Comparing methods with experiment: volume

Nb3Se5Cl7 (P21/m). Calculations give 26.96 Å³/atom with r2SCAN meta-GGA, 27.89 Å³/atom with MS2, 25.88 Å³/atom with DFT (PBEsol), 24.69 Å³/atom with optB86b-vdW, 24.78 Å³/atom with rev-vdW-DF2, 23.17 Å³/atom with DFT-LDA, 28.58 Å³/atom with BEEF-vdW and 24.39 Å³/atom with vdW-DF3-opt2. Experiment gives 24.81 Å³/atom (diffraction).

tetragonal LaC2. Calculations give 16.95 Å³/atom with HSE06 hybrid DFT, 17.09 Å³/atom with DFT (PBE), 17.13 Å³/atom with r2SCAN meta-GGA, 16.47 Å³/atom with DFT (PBEsol), 16.82 Å³/atom with MS2, 16.95 Å³/atom with PBE0, 16.44 Å³/atom with WC and 17.43 Å³/atom with revPBE. Experiment gives 16.95 Å³/atom (diffraction).

Pb3GeO5 (P21). Calculations give 16.72 Å³/atom with DFT (PBEsol), 18.4 Å³/atom with DFT (PBE), 16.79 Å³/atom with HSEsol, 17.21 Å³/atom with r2SCANh, 17.24 Å³/atom with r2SCAN meta-GGA, 17.92 Å³/atom with HSE06 hybrid DFT and 16.55 Å³/atom with r2SCAN+rVV10. In the lab it is 16.69 Å³/atom (diffraction).

NaPrTe2 (Fd-3m). Calculations give 34.13 Å³/atom with r2SCAN meta-GGA, 33.3 Å³/atom with r2SCAN+rVV10 and 34.35 Å³/atom with DFT (PBE). In the lab it is 33.19 Å³/atom (diffraction).

tavorite LiFe(PO4)(OH). Calculations give 9.58 Å³/atom with r2SCAN+rVV10, 9.71 Å³/atom with r2SCAN meta-GGA and 9.74 Å³/atom with r2SCAN+U. Experiment gives 9.71 Å³/atom (293 K, diffraction).

Ag(C4H4N2)(NO2) (C2/c). Calculations give 10.18 Å³/atom with r2SCAN+rVV10. Measurements give 10.95 Å³/atom (220 K, diffraction).

Cu4O(PO4)2 (P-1). Calculations give 11.28 Å³/atom with r2SCAN+U and 11.28 Å³/atom with r2SCAN meta-GGA. In the lab it is 11.21 Å³/atom (diffraction) and 11.25 Å³/atom (diffraction).

K3Yb(SO4)3 (Cc). Calculations give 15.17 Å³/atom with r2SCAN meta-GGA. In the lab it is 14.90 Å³/atom (diffraction).